Calculated properties

Within r2SCAN+D3(BJ)-ATM, B6AsP3Sb2 (P1) is found to have a mean electron mass of 0.29 m_e. RuPtO4 (Cmmm) (at 6 GPa) was studied in SevenNet-0 (machine-learned potential), where its lowest optical phonon at the zone centre (negative if imaginary) equals 83.26 cm⁻¹. Within PBEsol, RbBaAs (P4/nmm) (remark: doubtful) is found to have a static permittivity of 10.6. Within PBEsol, Ba2MnTeO6 (Fm-3m) (-1.5% biaxial strain in the (001) plane) (remark: not the ground state) is found to have a lowest optical phonon at the zone centre (negative if imaginary) of 86.22 cm⁻¹. Within PBEsol, MgAgAs-type ScAuSn (under an applied pressure of 6 GPa) is found to have a volume of 20.9 Å³/atom. When ScAuSn (F-43m) at ambient pressure is measured, the volume is 22.04 Å³/atom (diffraction). Within PBEsol, ordered AlAs0.25Sb0.75 (Amm2) (under an applied pressure of 2 GPa) is found to have a volume of 26.8 Å³/atom. RbKZn2As2 (P-3m1) was studied in PBEsol, where its elastic constant C13 equals 9.83 GPa, its elastic constant C33 equals 44.33 GPa, its elastic constant C44 equals 15.50 GPa, its Poisson's ratio (Hill average) equals 0.218, its longitudinal speed of sound in a polycrystal equals 4.029 km/s and its transverse speed of sound in a polycrystal equals 2.419 km/s. Sc3Al2GaN6 (P3m1) was studied in PET-MAD-S 1.6+D3(BJ) (machine-learned potential), where its elastic constant C44 equals 67.02 GPa, its Poisson's ratio (Hill average) equals 0.330, its longitudinal speed of sound in a polycrystal equals 8.111 km/s, its transverse speed of sound in a polycrystal equals 4.085 km/s and its elastic Debye temperature equals 589.0 K. Mg3Zn4S5Se2 (R3m) (shear strain of +2.4% between the [0001] and [11-20] directions) was studied in HSE06, where its calculated band gap equals 2.94 eV. Within r2SCAN+D3(BJ), In4AlGaP2As4 (Cm) is found to have an energy of formation of -0.40 eV/atom. Within rev-vdW-DF2, Ba4Cl3FAt4 (I-42m) is found to have an energy of formation of -2.47 eV/atom. SrSnV2O8 (P-3m1) ((11-20) biaxial strain, ε_∥ = -4.5%, ε_⊥ = 0) was studied in HSE06, where its calculated band gap equals 5.01 eV. Within PBEsol, NbVF6 (I4/mmm) ((001) biaxial strain, ε = +4.5%) is found to have a lattice constant a of 5.896 Å, a lattice constant c of 7.872 Å, a density of 3.129 g/cm³, a mean distance to the nearest neighbour of 2.014 Å, a shortest distance from F to its first shell of neighbours of 1.962 Å and a longest distance from F to its first shell of neighbours of 2.107 Å. CaNi2GaSi (I4mm) was studied in PET-OMat-S (machine-learned potential), where its bulk modulus equals 87 GPa. Within r2SCAN, NbPdGa (I4mm) is found to have a resistivity times mean free path, ρλ (in the basal plane) of 11.80 10⁻¹⁶ Ω m² and a resistivity times mean free path, ρλ (along c) of 23.92 10⁻¹⁶ Ω m². Co4Pt5 (I4/mmm) was studied in PBEsol, where its lowest optical phonon at the zone centre (negative if imaginary) equals 79.10 cm⁻¹.